DFT results

compound  space group  system  functional  remark  result  expt.
LiYTe2  P-3m1  -  DFT-PBEsol  -  Debye temperature from elastic wave velocities 235.4 K  -
AlCr4  #12  -  HISS  -  calculated VBM–CBM gap 0.00 eV  -
Al2GaZnIr2Ti3  #38  -  DFT-PBEsol  -  ΔHf -0.63 eV per atom  -
Ti2HfS2Se4  #156  -  SCAN+rVV10  doubtful: it includes the strain energy of another functional's geometry  ΔHf -1.44 eV per atom  -
YNa2SbSe4  #10  -  DFT-PBEsol  -  static εr 29.0  -
Ti2Ta3CN4  #156  -  hybrid DFT (HSE06)  -  calculated VBM–CBM gap 0.00 eV  -
AuGeSiP3  #8  -  DFT-PBEsol  doubtful; metallic, and in good metals electrons carry most of the heat; the lattice part leaves out scattering by electrons, so may be too high  directionally averaged lattice thermal conductivity κL at 300 K 6.606 W/mK; isotopically pure lattice thermal conductivity κ_pure at 300 K, averaged over x, y and z 6.702 W/mK  -
WTa2N3  #8  -  DFT (r2SCAN)  -  room-temperature resistivity 37.8 uOhm cm  -
ZnSnSe2  #186  -  HISS+SOC  -  calculated VBM–CBM gap 0.80 eV  -
Mg2Sr3BaAs3P  #8  -  DFT (r2SCAN)  -  volume per atom 29.4 Å³/atom  -
tetragonal WO3  #130  ε_biax = -1% in the (001) plane  DFT-PBEsol  -  volume per atom 13.3 Å³/atom  unstrained WO3 (P4/ncc): volume 13.74 Å³/atom (diffraction)
B2NP  Pmc21  +2.4% biaxial strain in the (001) plane  DFT (r2SCAN)  -  lattice constant a 2.954 Å; unit-cell edge length b 5.151 Å; cell parameter along the c axis 4.770 Å; mass per unit volume 3.047 g/cm3; average distance from each atom to its closest neighbor 1.726 Å; shortest P nearest-neighbour distance 1.929 Å  -
Cu2MgCa3  #123  -  PET-OMat-S (machine-learned potential)  -  elastic stiffness constant C44 20.44 GPa; Hill-averaged Poisson ratio 0.283; polycrystalline longitudinal elastic wave velocity vl 4.154 km/s; transverse sound velocity vt of the polycrystalline aggregate 2.284 km/s; Debye temperature from elastic wave velocities 258.3 K  -
LuNaO2  #194  2 GPa  N12  without LO-TO splitting  highest-frequency Γ mode without LO–TO splitting 520 1/cm  -
InKCs2Cl6  #148  -  DFT (r2SCAN)  -  lowest zone-center optical phonon frequency (negative if imaginary) 15.90 1/cm; average ε∞ 2.593; static refractive index n(0) averaged over directions 1.610; optical anisotropy Δn (ne − no) 0.001  -
Zn2PdY3  #164  -  HSE12s  -  calculated VBM–CBM gap 0.00 eV  -
Cd3Mg2Te5  #119  uniaxially strained by +0.8% along [100]  WC  -  strain energy 0.246 meV atom⁻¹; σ (uniaxial, tension positive) 0.290 GPa  -
ZnLiAgTe2  #156  -  AFQMC  -  atomization energy per atom 2.579 eV per atom  -
NbGa3  I4/mmm  -  DFT (r2SCAN)  -  volume per atom 15.7 Å³/atom  volume 15.69 Å³/atom (diffraction)
Cd3Pt4Ga  I4/mmm  -  DFT (r2SCAN)  -  volume per atom 16.4 Å³/atom  -
AlScN2  #59  -  DFT (r2SCAN)  -  lattice constant a 3.007 Å; unit-cell edge length b 4.382 Å; cell parameter along the c axis 6.020 Å; mass per unit volume 4.185 g/cm3; average distance from each atom to its closest neighbor 2.075 Å; shortest N nearest-neighbour distance 2.025 Å  -
CaCo2SiSn  #107  -  HISS  -  calculated VBM–CBM gap 0.00 eV  -
Hg2Cd4S3TeSe2  #8  ε_biax = -3.6% in the (001) plane  HISS  -  volume per atom 26.6 Å³/atom  -
PdCo4Fe  #156  -  SevenNet-l3i5 (machine-learned potential)  -  elastic stiffness constant C44 64.15 GPa; Hill-averaged Poisson ratio 0.350; polycrystalline longitudinal elastic wave velocity vl 5.524 km/s; transverse sound velocity vt of the polycrystalline aggregate 2.653 km/s; Debye temperature from elastic wave velocities 387.3 K  -
orthorhombic CoSe2  -  -  DFT (r2SCAN)  -  near-Fermi-level density of states (DOS, window half-width ≈ 0.2 eV) 0.876 states/eV per atom  -
Zr2AlSiGe  Imm2  -  r²SCAN+SOC  -  volume per atom 17.7 Å³/atom  -
RbAsS2  #9  -  DFT (LDA)  doubtful  directionally averaged hole effective mass (harmonic mean) 2.004 m₀  -
BaHfF6  R-3m  -  DFT (r2SCAN)  -  me* 0.97 m₀  -
Mn2BaSb2  #139  uniaxially strained by +2% along [100]  MACE-MPA-0 (machine-learned potential)  not the ground state; without LO-TO splitting  highest-frequency Γ mode without LO–TO splitting 167 1/cm  -
Ta2Si  #140  uniaxially strained by +2.4% along [100]  HISS  -  near-Fermi-level density of states (DOS, window half-width ≈ 0.2 eV) 0.338 states/eV per atom; strain energy 7.102 meV atom⁻¹; σ (uniaxial, tension positive) 6.207 GPa  -
Zn5MgS2Se2Te2  #1  -  hybrid DFT (HSE06)  doubtful: it includes the strain energy of another functional's geometry  ΔE_mix vs. Cm Zn3SSeTe and Cm Mg3SSeTe 15.48 meV atom⁻¹  -
Co3Ni2Pt  #123  -  hybrid DFT (HSE06)  doubtful: it relaxed to a cell whose proportions differ from the given one's by over 8%  total magnetic moment per atom 1.43 Bohr magnetons per atom  -